crystal & space group & system & theory & result & experiment \\
\hline
HfPtCo$_{4}$ & F-43m, no. 216 & - & PBEsol+DMFT & largest long-lived d-shell local moment in the paramagnetic state 0.670 μ_B; highest instantaneous on-site magnetic moment of the d electrons 1.548 μ_B; quasiparticle mass enhancement 1/Z 1.992 & - \\
ordered Zr$_{0.5}$Ti$_{0.5}$TaV$_{2}$Ge$_{2}$ & Pmm2, no. 25 & (1+1) SL & r2SCAN & density of states N(E) averaged over approximately E$_{F}$ ± 0.4 eV 0.463 states/eV per atom & - \\
bct elemental tin & I4/mmm, no. 139 & - & r2SCAN & atomic volume 27.1 Å³ per atom & volume 29.51 Å³/atom (diffraction) \\
Sc$_{2}$RuCu & Fm-3m, no. 225 & - & PBEsol & formation energy -0.44 eV/atom & - \\